Simulation summary

GGA-PBEsol predicts that trigonal TiPtSe2Te2 (space group P-3m1) (external pressure of 3 GPa) has a net magnetic moment of 0.00 μB/atom. SevenNet-l3i5 (machine-learned potential) gives tetragonal TaNbC2 (space group P4/mmm) (under biaxial strain of -1.5% in the (110) plane) an energy relative to the unstrained cell of 12.18 meV/atom and a mean in-plane stress, positive in tension of -11.93 GPa. r²SCAN gives monoclinic Rb5KCo2O5 (space group Cm) a calculated gap between filled and empty bands at the mesh's k-points, which can be wider than the band gap (0 if under 0.1 eV) of 0.91 eV. GFN1-xTB (tight binding) gives rhombohedral GaAlP2 (space group R3m) a volume of 21.9 Å³/atom. GGA-PBEsol predicts that trigonal LaYO3 (lanthanum yttrium oxide) (space group P3m1) (under biaxial strain of +2% in the (0001) plane) has a lowest optical phonon at the zone centre (negative if imaginary) of 119.3 cm⁻¹, a mean electronic relative permittivity of 4.736, a long-wavelength refractive index (mean over directions) of 2.176 and a birefringence (extraordinary less ordinary index) of -0.023. PET-OMat-S (machine-learned potential) gives hexagonal FeMnGe (space group P6_3/mmc) a formation energy of -0.07 eV/atom. GGA-PBEsol predicts that orthorhombic Pb3ZrTi2O9 (space group Pmm2) (+0.75% uniaxial strain parallel to [100]) has a longest distance from Pb to its first shell of neighbours of 2.902 Å and a mean transverse strain of -0.335 %. PET-MAD-S 1.6 (machine-learned potential) predicts that tetragonal PbSnSSe (space group P4/mmm) has a volume of 27.2 Å³/atom. GGA-PBEsol gives MnFePtNi (space group Pmmm) (+2.25% shear strain between [100] and [010]) a calculated band gap of 0.00 eV. r²SCAN+D3(BJ)-ATM predicts that Nb4VN5 (space group I4/mmm) (remark: doubtful: it includes the strain energy of another functional's geometry) has a formation energy of -1.19 eV/atom. LDA gives rhombohedral InAlO3 (space group R3c) (+1.5% uniaxial strain parallel to [1-100]) a hole mass (harmonic mean over directions) of 2.723 m_e. GGA-PBEsol predicts that trigonal MgCdZn2S4 (space group P3m1) (under biaxial strain of -1% in the (0001) plane) has an energy relative to the unstrained cell of 1.575 meV/atom and a mean in-plane stress, positive in tension of -1.194 GPa. PET-OMAD-S (machine-learned potential) gives monoclinic In3Ga2AlSb6 (space group Cm) a volume of 31.6 Å³/atom. GGA-PBE predicts that tetragonal Bi2ScAlO6 (space group P4/mmm) (remark: doubtful) has a hole mass (harmonic mean over directions) of 1.410 m_e. GGA-PBEsol predicts that Ga3AlN2As2 (space group Cmm2) has a density of states within about 0.2 eV of the Fermi level of 0.135 states/eV per atom. r²SCAN predicts that tetragonal BaSrTi2O6 (BST50) (space group I4mm) ((001) in-plane biaxial strain of +2.4%, no out-of-plane cell relaxation) (remark: doubtful) has a hole mass (harmonic mean over directions) of 1.229 m_e and an energy relative to the unstrained cell of 16.91 meV/atom. GGA-PBEsol gives monoclinic Cd3ZnSSe3 (space group Cm) (under biaxial strain of +1% in the (001) plane) a longest distance from Zn to its first shell of neighbours of 2.471 Å and a strain normal to the (001) plane of -1.156 %. GGA-PBE gives monoclinic HfZrSi2 (space group P2_1/c) (+3% uniaxial strain parallel to [001]) a density of states within about 0.4 eV of the Fermi level of 0.292 states/eV per atom. GFN1-xTB (tight binding) gives tetragonal InGaN2 (space group P-4m2) (+1% uniaxial strain parallel to [110]) an energy relative to the unstrained cell of 0.358 meV/atom and a uniaxial stress, positive in tension of 0.767 GPa. GGA-PBE predicts that monoclinic MgCu5O6 (space group Cm) has a density of states within about 0.4 eV of the Fermi level of 0.984 states/eV per atom, a spin polarisation near the Fermi level of -15.81 % and a largest spin moment on one atom of 0.295 μB. GGA-PBE gives orthorhombic LiFePO4 (lithium iron phosphate) (space group Pnma) ((100) in-plane biaxial strain of +1.6%, no out-of-plane cell relaxation) (remark: not the ground state) a mean distance to the nearest neighbour of 1.717 Å, a shortest distance from Fe to its first shell of neighbours of 2.086 Å and a longest distance from Fe to its first shell of neighbours of 2.302 Å. r²SCAN+rVV10 predicts that Cu3Au-type VPt3 has a volume of 14.7 Å³/atom. In experiments on VPt3 (Pm-3m), the volume is 14.49 Å³/atom (diffraction). r²SCAN+rVV10 predicts that orthorhombic CaSrHfSnO6 (space group Pmmm) has a mean electron effective mass of 0.35 m_e. PET-OMat-S (machine-learned potential) predicts that trigonal HfNbTiN3 (space group P3m1) has a volume of 10.8 Å³/atom. PET-OMAD-S (machine-learned potential) predicts that LaCu (space group Pm-3m) has a longitudinal speed of sound in a polycrystal of 3.331 km/s, a transverse speed of sound in a polycrystal of 1.382 km/s and an elastic Debye temperature of 164.0 K. HSE06@PBE predicts that monoclinic BaB2S4 (space group Cc) (under biaxial strain of -1.2% in the (100) plane) has a calculated band gap of 3.54 eV. rigid-ion Morse (force field) gives monoclinic MgZnO2 (space group Cm) a volume of 11.8 Å³/atom. GGA-PBEsol gives rhombohedral NaNbO3 (sodium niobate) (space group R3m) a mean electronic relative permittivity of 5.188, a long-wavelength refractive index (mean over directions) of 2.278 and a birefringence (extraordinary less ordinary index) of -0.108. LDA predicts that tetragonal HfZrSi2O8 (space group I-4m2) ((001) in-plane biaxial strain of +3%, no out-of-plane cell relaxation) (remark: without LO-TO splitting) has a highest zone-center phonon frequency of 961 cm-1. As measured, unstrained HfZrSi2O8 (alloy, I41/amd) has a highest zone-centre phonon of 1014 cm⁻¹ (Raman spectroscopy). SevenNet-l3i5 (machine-learned potential) predicts that cubic sodium magnesium fluoride has a volume of 12.4 Å³/atom. In experiments on NaMgF3 (Pnma), the volume is 11.23 Å³/atom (225 K, diffraction). r²SCAN gives rock-salt titanium nitride (-0.75% uniaxial strain parallel to [110]) a density of states within about 0.2 eV of the Fermi level of 0.393 states/eV per atom and a mean Fermi velocity of 7.501 10⁵ m/s. PBE+D3(BJ) predicts that hexagonal NbSSe (space group P-6m2) (under biaxial strain of +1.5% in the (0001) plane) has a volume of 19.8 Å³/atom.